Simulation summary

| crystal | space group | case | experimental value | theory | remark | result |
|---|---|---|---|---|---|---|
| NaAg₂Cl₃(100) | No. 139 | 7.8 Å slab | - | DFT (PBEsol) | - | ionization potential (IP) 5.28 eV |
| ordered CdSe₀.₆Te₀.₄ | No. 160 | - | - | r²SCAN+SOC | doubtful: it includes the strain energy of another functional's geometry | ΔEf -0.66 eV per atom |
| La₃Cr₂N₆ | No. 139 | - | - | PET-OMat-S (machine-learned potential) | - | cell volume per atom 13.5 A^3/atom |
| BaRhCu₂ | No. 160 | - | - | r²SCAN+SOC | - | average DOS within approximately ±0.2 eV of the Fermi level 0.469 states/eV per atom; avg. Fermi velocity vF 5.402 10⁵ m/s |
| SnGeSe₃ | No. 14 | atomically thin sheet, 2-layer slab | - | r²SCAN+rVV10 | - | cleaving energy 0.38 J/m^2 |
| ordered In₀.₂₅Ga₀.₇₅As₀.₅Sb₀.₅ | No. 35 | neutral antisite As on the Sb sublattice (As_Sb), 32-atom supercell | - | PBE0-1/3 | - | theoretical largest Eg near the Fermi energy 1.318 eV; theoretical HOMO-LUMO gap 1.318 eV |
| D03 Fe₃Si | - | - | ordered moment 1.35 μB (DO3 ordered, for Fe, polarized neutron diffraction) | r²SCAN+rVV10 | - | average DOS within approximately ±0.4 eV of the Fermi level 0.734 states/eV per atom; spin polarisation near the Fermi level -42.07 %; maximum local spin moment 2.647 μ_B |
| Fe₄Pd₄Ni(110) | No. 139 | 11.4 Å slab | - | DFT (PBEsol) | - | magnetic moment 1.56 μ_B/atom |
| Si | No. 11 | substitutional B (B_Si) (site 7 of 9), substitution level 1/36 | - | DFT (r2SCAN) | - | unit-cell edge length a 6.594 Å; lattice constant b 3.790 Å; length of lattice vector c 14.67 Å; mean distance between the dopant and its 4 nearest neighbours 2.103 Å; relative variation of the volume per atom -2.550 % |
| Y8TeSeS6 | Immm | - | - | PET-MAD-S 1.6 (machine-learned potential) | - | polycrystalline shear modulus in the Voigt-Reuss-Hill approximation 41.22 GPa; Young's modulus E in the Hill approximation 106.0 GPa; maximum phonon frequency at Γ (simulation cell) 339.4 cm^-1; energy of mixing ΔE_mix (reference states: Y₄SeS₃ and Y₄TeS₃, both in space group Cmmm) 4.793 meV per atom; Poisson's ratio νH in the Hill approximation 0.286; polycrystalline longitudinal sound velocity 5.183 km/s |
| L12 AuCu3 | Pm-3m | Mg substituting for Cu, 16.7% Mg | - | hybrid DFT (HSE06) | - | average DOS within approximately ±0.4 eV of the Fermi level 0.254 states/eV per atom |
| ordered SbTeSe₀.₅S₀.₅ | No. 2 | - | - | PET-OMAD-S+D3(BJ) (machine-learned potential) | - | bulk modulus K 40 GPa |
| Ca₂SnTe₃ | No. 164 | - | - | HISS | - | theoretical smallest direct gap 1.973 eV |
| Ba5Al5Sn | P-6m2 | Cd substituting for Sn, 1 in 4 | - | hybrid DFT (HSE06) | - | substitution energy 1.72 eV |
| Al₂SiO₅ | No. 58 | substitutional As on the Si site (As_Si), substitution level 1/4 | - | DFT (r2SCAN) | - | total magnetic moment per cell 1 μ_B; maximum local spin moment 0.191 μ_B |
| Sr2ZnO2I2 | I4/mmm | - | - | r²SCAN+D3(BJ) | - | cell volume per atom 23.3 A^3/atom |
| Sc3VRu4 | P4/mmm | Ta substituting for Sc (14-fold site), 1 in 12 | - | DFT (r2SCAN) | doubtful | substitution energy -0.47 eV |
| Sn₂GeSSe₅ | No. 8 | - | - | vdW-DF3-opt1 | - | harmonic average of the effective mass of holes over crystal directions 0.932 mₑ; energy of mixing ΔE_mix (reference states: Sn₃SSe₅ and Ge₃SSe₅, both in space group P31m) 12.13 meV per atom |
| Mn₄CoNi₁₅ | No. 123 | - | - | DFT (LDA) | doubtful: it includes the strain energy of another functional's geometry | ΔEf 0.02 eV per atom |
| Zn₄SbPN₆ | No. 8 | - | - | rev-vdW-DF2 | - | theoretical energy band gap 1.16 eV |
| rock-salt BaTe | - | - | - | DFT (PBEsol) | - | polycrystalline shear modulus in the Voigt-Reuss-Hill approximation 17.84 GPa; Young's modulus E in the Hill approximation 45.15 GPa; stiffness matrix element C11 78.36 GPa; stiffness matrix element C12 9.00 GPa; stiffness matrix element C44 11.04 GPa; Poisson's ratio νH in the Hill approximation 0.266 |
| LaIrSb | P31m | neutral Ir vacancy (next to 6 La and 3 Sb), 27-atom cell | - | DFT (PBEsol) | - | average DOS within approximately ±0.4 eV of the Fermi level 0.499 states/eV per atom |
| Y₃AsSb₂ | No. 69 | - | - | hybrid DFT (HSE06) | - | theoretical energy band gap 0.00 eV |
| Au₂Cu₂Sn₃Bi | No. 156 | neutral antisite Cu on the Au sublattice (Cu_Au) (next to 3 Bi, 2 Cu and 3 Sn), 32-atom supercell | - | DFT (r2SCAN) | - | average DOS within approximately ±0.4 eV of the Fermi level 0.404 states/eV per atom |
| Zr₂Ge(001) | No. 129 | 7.7 Å slab | - | DFT (r2SCAN) | - | work function 3.01 eV |
| TlFeF₆ | No. 148 | neutral Li interstitial defect (Liᵢ), 32-atom supercell | - | DFT (LDA) | - | total magnetic moment per cell 19 μ_B; maximum local spin moment 3.974 μ_B |
| TiNiZnIn(110) | No. 216 | 6.6 Å slab | - | WC | - | surface energy per unit area 1.52 J/m^2 |
| LaRuGe₃(100) | No. 107 | 6.6 Å slab | - | hybrid DFT (HSE06) | - | average DOS within approximately ±0.2 eV of the Fermi level 0.352 states/eV per atom |
| ordered PdSe₀.₇₅S₁.₂₅ | No. 156 | - | - | PET-OMat-S (machine-learned potential) | doubtful: it includes the strain energy of another functional's geometry | ΔEf -0.21 eV per atom |
| V₅S₈ | No. 12 | substitutional Rh on the S site (Rh_S) (site 1 of 3), substitution level 1/16 | - | TM | doubtful | total magnetic moment per cell 14.91 μ_B; maximum local spin moment 1.885 μ_B |
| Hf₆Fe₅Ni | No. 71 | neutral Fe monovacancy (V_Fe) (site 2 of 3), relative to the pure elements, supercell of 24 atoms | - | SevenNet-0 (machine-learned potential) | doubtful: it relaxed to a cell whose proportions differ from the given one's by over 8% | E_form 1.43 eV |
| Cs₂TaBr₂I₄ | No. 12 | - | - | SevenNet-l3i5 (machine-learned potential) | - | bulk modulus K 8 GPa |